1. AsP$_{2}$ (Pa-3): r2SCAN+rVV10 near-Fermi-level density of states (DOS, window half-width ≈ 0.4 eV) 0.295 states/eV per atom
2. MnPtAs (F-43m), spin-restricted: PBEsol unit-cell parameter a 5.789 Å, density 11.12 g/cm3, nearest-neighbor distance averaged over all atoms 2.507 Å
3. SrTiO$_{3}$ (P6$_{3}$/mmc): PBEsol unit-cell parameter a 5.549 Å, cell length c 13.69 Å, density 5.005 g/cm3, nearest-neighbor distance averaged over all atoms 2.074 Å [experiment: SrTiO3 (Pm-3m): density 5.13 g/cm³ (synthetic)]
4. ordered W$_{0.5}$Mo$_{0.5}$S$_{2}$, atomically thin sheet: HSEsol calculated band gap 2.41 eV
5. defect chalcopyrite ZnGa$_{2}$Se$_{4}$ (I-4), +3% biaxial strain in (001), no Poisson relaxation: HSE06@PBE calculated band gap 1.99 eV [experiment: unstrained ZnGa2Se4 (defect chalcopyrite, I-4): band gap 2.2 eV (298 K, approximate)]
6. ordered SnS$_{0.75}$Se$_{1.25}$ (Cm): HSEsol calculated band gap 1.23 eV
7. skutterudite LaRu$_{4}$P$_{12}$, ε_[001] = +1%, uniaxial: PET-MAD-S 1.6 (machine-learned potential) atomic volume 15.7 Å³ per atom
8. PdSe (P4$_{2}$/m): PBEsol unit-cell parameter a 6.715 Å, cell length c 6.916 Å, density 7.898 g/cm3, nearest-neighbor distance averaged over all atoms 2.433 Å, d$_{min}$(Se–first shell) 2.429 Å, distance from Se to its farthest first-shell neighbor 2.454 Å [experiment: a = 6.73, c = 6.91 Å (B34), density 7.8 g/cm³]
9. In2AlN3 (P3m1), +2% biaxial strain in the (10-10) plane, other dimensions held: PBEsol nearest-neighbor distance averaged over all atoms 2.050 Å, d$_{min}$(N–first shell) 1.898 Å, distance from N to its farthest first-shell neighbor 2.229 Å
10. Zn$_{2}$SiO$_{4}$ phase II, biaxial ε$_{∥}$ = -1.5%, (001) plane: PBE calculated minimum direct band gap 2.751 eV [experiment: unstrained Zn2SiO4 (willemite, R-3): band gap 5.4 eV]
11. SrZn2Sb2 (P-3m1): r2SCAN atomic volume 27.3 Å³ per atom [experiment: volume 27.06 Å³/atom (diffraction)]
12. ordered RuGe$_{0.5}$Si$_{0.5}$ (P2$_{1}$), ε_[010] = -1.5%, uniaxial: PBE atomic volume 13.9 Å³ per atom